Simulation summary

HSE run on willemite-II Si₃N₄ finished: computed direct band gap = 5.72 eV; vs expt.: Si3N4 (cubic spinel, Fd-3m): band gap = 4.8 eV (powder, soft X-ray absorption and emission spectroscopy)
HSE run on LiAlSnSiN4 (Pc) finished: computed direct band gap = 4.13 eV
HSE run on BaTiN₂ (No. 64) finished: computed direct band gap = 2.23 eV, computed E_gap with SO coupling = 2.23 eV
HSE run on SnGeTeSe (No. 26) finished: computed direct band gap = 0.82 eV
HSE run on 3R-ZnIn₂S₄ finished: computed direct band gap = 1.10 eV; vs expt.: band gap = 2.86 eV (300 K, direct, allowed, optical)
HSE run on Mg₂AuI₅ (No. 12) finished: computed direct band gap = 3.48 eV
HSE run on Hf2N2Po (P21/m) finished: computed direct band gap = 1.52 eV, computed E_gap with SO coupling = 0.60 eV
HSE run on NaSbTe₂ (No. 227) finished: computed direct band gap = 1.55 eV, computed E_gap with SO coupling = 1.19 eV; vs expt.: NaSbTe2 (alloy, Fm-3m): band gap = 0.47 eV